Simulation summary

crystal	space group	method	remark	result	measured
Ba5In2Sb	I4/mcm	r2SCAN+rVV10	the magnetic order is undecided	maximum local magnetic moment 0.07 Bohr magnetons; magnetisation μ_0M 0.04 T; magnitude of the spin polarisation of the Fermi-level density of states 17 %; magnetic energy difference ΔE = E_other − E_FM (lowest-energy other order) 3.7 meV per magnetic atom	-
potassium manganese chloride K2MnCl4	No. 121	r2SCAN+U	-	maximum local magnetic moment 4.35 Bohr magnetons; magnetisation μ_0M 0.20 T; magnetic energy difference ΔE = E_other − E_FM (lowest-energy other order) 0.0 meV per magnetic atom	-
palladium fluoride Pd2F5	No. 20	r2SCAN	-	maximum local magnetic moment 1.31 Bohr magnetons; magnetisation μ_0M 0.00 T	-
MnO4Se	No. 63	r2SCAN+U+rVV10	-	maximum local magnetic moment 4.21 Bohr magnetons; magnetisation μ_0M 0.00 T; magnetic energy difference ΔE = E_other − E_FM (lowest-energy other order) -12 meV per magnetic atom	ordered moment 4.76 μB (α, NiSO4 type, for Mn, 5 K, neutron diffraction)
potassium iron indium oxide KFe2InO5	No. 15	r2SCAN+U	-	maximum local magnetic moment 3.70 Bohr magnetons; magnetisation μ_0M 0.00 T; magnetic energy difference ΔE = E_other − E_FM (lowest-energy other order) -206 meV per magnetic atom	-
Cr2CsOS2	No. 51	r2SCAN	-	maximum local magnetic moment 2.80 Bohr magnetons; magnetisation μ_0M 0.00 T; magnitude of the spin polarisation of the Fermi-level density of states 0.0 %; magnetic energy difference ΔE = E_other − E_FM (lowest-energy other order) -110 meV per magnetic atom	-
YFe2Co3	P6/mmm	r2SCAN	-	maximum local magnetic moment 2.82 Bohr magnetons; magnetisation μ_0M 1.32 T; magnitude of the spin polarisation of the Fermi-level density of states 48 %; magnetic energy difference ΔE = E_other − E_FM (lowest-energy other order) 134 meV per magnetic atom	-
lithium manganese silver antimonide Li4Mn2AgSb3	No. 44	r2SCAN	-	maximum local magnetic moment 4.21 Bohr magnetons; magnetisation μ_0M 0.00 T; magnetic energy difference ΔE = E_other − E_FM (lowest-energy other order) -294 meV per magnetic atom	-
iron chromium sulfide FeCr2S4	No. 12	PBE	-	maximum local magnetic moment 2.08 Bohr magnetons; magnetisation μ_0M 0.00 T; magnitude of the spin polarisation of the Fermi-level density of states 0.0 %; magnetic energy difference ΔE = E_other − E_FM (lowest-energy other order) -161 meV per magnetic atom	FeCr2S4 (Fd-3m): ordered moment 3.69 μB (for Fe, at 4 K, by neutron diffraction, on a powder); FeCr2S4 (spinel, Fd-3m): saturation moment per atom 0.227 μB
vanadium osmium phosphide VOsP	No. 62	r2SCAN	-	maximum local magnetic moment 1.65 Bohr magnetons; magnetisation μ_0M 0.00 T; magnitude of the spin polarisation of the Fermi-level density of states 0.0 %; magnetic energy difference ΔE = E_other − E_FM (lowest-energy other order) -88 meV per magnetic atom	-
cesium molybdenum fluoride CsMoF4	No. 5	r2SCAN	-	maximum local magnetic moment 1.18 Bohr magnetons; magnetisation μ_0M 0.00 T; magnetic energy difference ΔE = E_other − E_FM (lowest-energy other order) -179 meV per magnetic atom	-
NiVO3	P-1	r2SCAN+U	-	maximum local magnetic moment 1.65 Bohr magnetons; magnetisation μ_0M 0.00 T; magnetic energy difference ΔE = E_other − E_FM (lowest-energy other order) -7 meV per magnetic atom	-
alpha-FeMoO4	-	r2SCAN+U	the magnetic order is undecided	maximum local magnetic moment 3.45 Bohr magnetons; magnetisation μ_0M 0.60 T	-
MnIrGa	P63/mmc	r2SCAN	-	maximum local magnetic moment 3.80 Bohr magnetons; magnetisation μ_0M 0.00 T; magnitude of the spin polarisation of the Fermi-level density of states 0.0 %; magnetic energy difference ΔE = E_other − E_FM (lowest-energy other order) -36 meV per magnetic atom	-
thallium iron sulfide Tl2FeS5	No. 5	r2SCAN	-	maximum local magnetic moment 3.38 Bohr magnetons; magnetisation μ_0M 0.00 T; magnetic energy difference ΔE = E_other − E_FM (lowest-energy other order) -436 meV per magnetic atom	-
VO	Pmmn	HSE06+D3	-	maximum local magnetic moment 2.11 Bohr magnetons; magnetisation μ_0M 0.00 T; magnetic energy difference ΔE = E_other − E_FM (lowest-energy other order) -415 meV per magnetic atom	-